Computed values

Within GGA-PBEsol, MgLa2Al (Fm-3m) (on the lattice of MgY2Al) (remark: without LO-TO splitting) is found to have a highest phonon wavenumber at q = 0 (without LO–TO splitting) of 248 cm⁻¹. Pt (#166) was studied in AM05, where its mean atomic volume equals 15 Å³ per atom. When Pt (Fm-3m) is measured, the volume is 15.08 Å³/atom (diffraction).